Computed values

## trigonal niobium diselenide (NbSe<sub>2</sub>) (P-3m1, No. 164)
r²SCAN+D4 results
average volume per atom: 22.6 Å³ per atom
experiment: NbSe2 (P-6m2): volume 21.56 Å³/atom (diffraction)

## Y2CI (P63/mmc)
r2SCAN results
average volume per atom: 22.7 Å³ per atom

## rhombohedral Ag<sub>2</sub>NiPdF<sub>6</sub> (R-3, No. 148)
r²SCAN+U results
E<sub>f</sub>: -1.59 eV atom⁻¹

## orthorhombic H<sub>2</sub>SiO (Cmcm, No. 63)
r²SCAN+D4 results
total magnetic moment per atom: 0.00 Bohr magnetons per atom

## NiAs-type manganese antimonide (P6<sub>3</sub>/mmc, No. 194)
PBE results
D<sub>calc</sub>: 7.22 g/cm^3
ΔE vs. competing phases: 6 meV per atom
cohesive energy: 3.30 eV atom⁻¹
DOS at E<sub>F</sub>: 0.56 per eV per atom
experiment: density 6.9 g/cm³

## Rb2CaMgF6 (Fm-3m)
PBE results
calculated energy gap: 6.78 eV

## rhombohedral CaBiBr<sub>2</sub> (R-3m, No. 166)
r²SCAN+rVV10 results
D<sub>calc</sub>: 4.92 g/cm^3
cohesive energy: 3.62 eV atom⁻¹

## orthorhombic Li<sub>3</sub>Mn<sub>2</sub>(PO<sub>4</sub>)<sub>3</sub> (Pna2<sub>1</sub>, No. 33)
r²SCAN+U results
remark: the magnetic order is undecided
largest local moment: 3.36 μB
μ_0M_s: 0.00 T
lowest energy among non-FM spin configurations, referenced to FM: -1 meV per magnetic atom

## cubic Rb<sub>2</sub>NiPdF<sub>6</sub> (Fm-3m, No. 225)
PBE results
D<sub>calc</sub>: 4.90 g/cm^3
ΔE vs. competing phases: 34 meV per atom
cohesive energy: 3.71 eV atom⁻¹

## LuHfNbO6 (C2/c)
PBE results
average volume per atom: 12.5 Å³ per atom

## Cs2Ta3I9 (C2/m)
rev-vdW-DF2 results
average volume per atom: 37.9 Å³ per atom

## tetragonal Mn<sub>8</sub>FeH (I4/mmm, No. 139)
r2SCAN results
largest local moment: 3.68 μB
μ_0M_s: 0.00 T
absolute DOS spin polarization at E<sub>F</sub>: 0.0 %
lowest energy among non-FM spin configurations, referenced to FM: -173 meV per magnetic atom

## rhombohedral ScZrAs<sub>2</sub> (R-3m, No. 166)
r2SCAN results
D<sub>calc</sub>: 5.84 g/cm^3
ΔE vs. competing phases: 14 meV per atom
cohesive energy: 5.32 eV atom⁻¹
DOS at E<sub>F</sub>: 0.43 per eV per atom

## hexagonal Th<sub>7</sub>Ru<sub>3</sub> (P6<sub>3</sub>mc, No. 186)
LDA results
total magnetic moment per atom: 0.00 Bohr magnetons per atom

## monoclinic FeScGe<sub>2</sub>O<sub>7</sub> (C2, No. 5)
r²SCAN+U results
largest local moment: 4.03 μB
μ_0M_s: 0.00 T
lowest energy among non-FM spin configurations, referenced to FM: -8 meV per magnetic atom

## triclinic Na<sub>2</sub>ZrSi<sub>2</sub>O<sub>7</sub> (P-1, No. 2)
HSE06 results
calculated min. direct gap: 6.60 eV
D<sub>calc</sub>: 3.32 g/cm^3
ΔE vs. competing phases: 19 meV per atom
experiment: Na2ZrSi2O7 (parakeldyshite, P-1): density 3.39 g/cm³ (single crystal)